First-principles data

| crystal | space group | experiment | functional | remark | result |
|---|---|---|---|---|---|
| orthorhombic I | - | volume = 42.63 Å³/atom (diffraction) | PBE+D3 | - | average volume per atom 39.7 Å^3/atom |
| perovskite CoKF3 | - | static permittivity = 7.01 (infrared reflectivity fit) | PBEsol+U | on the crystal relaxed again in that, with a U of 3.32 eV on Co | static k value 8.3 |
| rocksalt MnO | - | - | rVV10 | in its own antiferromagnetic order | net magnetization 0.00 μB per atom |
| hexagonal Sc3In | P63/mmc | a = 6.421, c = 5.183 Å (D0_19) | LDA | - | unit cell dimension a 6.241 Å; unit-cell parameter c 5.067 Å |